Compound	Space group	Case	Method	Remark	Result	observed
Tl₂PdCl₆	Fm3̄m, no. 225	-	r2SCAN	without LO-TO splitting	top optical phonon 338 cm-1	-
HgCu₂SiSeTe₃	Cm, no. 8	-1.2% uniaxial strain parallel to [100]	r2SCAN	-	theoretical band gap 0.2 eV	-
Ag₂B	P6₃/mmc, no. 194	-	PET-OMat-S (machine-learned potential)	-	lowest optical phonon at the zone centre (negative if imaginary) 52.05 cm⁻¹	-
germanium	P4₃2₁2, no. 96	-	PET-OMAD-S (machine-learned potential)	-	bulk modulus 55 GPa	bulk modulus = 76 GPa (Ge-III, st12, pressure derivative fixed at 5, compression)
SnCu₂Mg₃	P4/mmm, no. 123	-	r2SCAN	-	density of states within about 0.2 eV of the Fermi level 0.297 states/eV per atom	-
CaNa₂GeCl₆	R3, no. 146	under biaxial strain of -0.75% in the (0001) plane	vdW-DF-C09	-	volume 25 Å³/atom	-
double perovskite tricalcium tungstate	-	under biaxial strain of +2.4% in the (100) plane	PBEsol	without LO-TO splitting	top optical phonon 777 cm-1	unstrained Ca3WO6 (P21/c): highest zone-centre phonon = 811 cm⁻¹ (powder, Raman)
HfAgCsF₆	P312, no. 149	-	r2SCAN	-	volume 22 Å³/atom	-
PbCO₂Cl	C2/m, no. 12	under biaxial strain of -2% in the (010) plane	vdW-DF-C09	-	energy relative to the unstrained cell 4.774 meV/atom; mean in-plane stress, positive in tension -2.481 GPa	-
TiCrNiAl	F-43m	-	LDA	-	volume 12 Å³/atom	-
B2 CoAl	Pm3̄m, no. 221	-	r2SCAN	doubtful	density of states within about 0.4 eV of the Fermi level 0.455 states/eV per atom; highest zone-centre vibration of the computed cell 404.7 cm⁻¹	-
Ba₂H₂O₂ClBr	P3m1, no. 156	-	OFR2	doubtful	hole mass (harmonic mean over directions) 3.857 m_e	-
BiAlF6	R-3	at 16 GPa	vdW-DF3-opt2	-	volume 11 Å³/atom	-
C₃BrN	P2₁/m, no. 11	at p = 1 GPa	rVV10	without LO-TO splitting	top optical phonon 2232 cm-1	-
zinc blende ZnS	F4̄3m, no. 216	under biaxial strain of +0.5% in the (111) plane	HSE06	-	theoretical band gap 3.3 eV	unstrained ZnS (zinc blende, F-43m): band gap = 3.68 eV (direct, bulk)
FrPtF6	R-3m	-	PET-MAD-S 1.6 (machine-learned potential)	doubtful: it relaxed to a cell whose proportions differ from the given one's by over 8%	energy of formation -2.0 eV/atom	-